DFT results

crystal & symmetry & case & experiment & method & remark & result \\
\hline
cubic FeCo & Pm$\bar{3}$m, cubic & - & - & DFT (PBE) & doubtful: it includes the strain energy of another functional's geometry & energy of formation -0.04 eV/atom \\
cubic niobium-three-tin & - & - & NbSn0.3333 (alloy, Pm-3n): formation enthalpy = -0.1678 eV/atom (298 K, Knudsen effusion mass spectrometry at high temperature) & TPSS & doubtful: it includes the strain energy of another functional's geometry & energy of formation -0.22 eV/atom \\
tetragonal copper dialuminide (CuAl$_2$) & I4/mmm, tetragonal & - & - & r²SCAN+rVV10 & doubtful & mean Fermi velocity 10.52 10⁵ m/s \\
orthorhombic ordered AlSb$_{0.25}$As$_{0.75}$ & Pmm2, orthorhombic & - & - & PET-OMat-S (machine-learned potential) & - & lowest optical phonon at the zone centre (negative if imaginary) 67.55 cm⁻¹ \\
hexagonal WSi2 & P6222 & +2.25% biaxial strain in the (10-10) plane, other dimensions held & WSi2 (hexagonal, P6222): band gap = 0.4 eV (film, thermal gap from intrinsic region above 800 K, metastable phase, sheet resistivity vs temperature) & SCAN & - & computed band gap 0.25 eV \\
h-scandium(III) nitride & - & - & ScN (Fm-3m): electronic permittivity = 8.3 (film, spectroscopic ellipsometry), refractive index = 2.46 & DFT (PBEsol) & doubtful & mean electronic relative permittivity 8.320; long-wavelength refractive index (mean over directions) 2.885 \\
cubic disodium telluride (Na$_2$Te) & Fm$\bar{3}$m, cubic & - & - & DFT (PBE) & - & static permittivity 7.8 \\
tetragonal MnKRbF$_4$ & I4mm, tetragonal & -1.5% biaxial strain parallel to (100) & - & DFT (PBE) & - & net moment 0.71 μB/atom \\
tetragonal Ti$_2$CN & P4/mmm, tetragonal & at 4 GPa & - & DFT (PBE) & - & density of states within about 0.2 eV of the Fermi level 0.304 states/eV per atom; mean Fermi velocity 6.150 10⁵ m/s \\
tetragonal NbTiCa$_2$O$_6$ & P4/mmm, tetragonal & - & - & DFT (PBE) & - & energy of formation -2.96 eV/atom \\
orthorhombic Al$_3$CuCo$_2$W$_2$ & Pmmm, orthorhombic & -1.5% biaxial strain parallel to (100) & - & r²SCAN+rVV10 & - & density of states within about 0.2 eV of the Fermi level 0.720 states/eV per atom \\
tetragonal AlTa & P4/mmm, tetragonal & - & - & MACE-MPA-0 (machine-learned potential) & - & volume 16.7 Å³/atom \\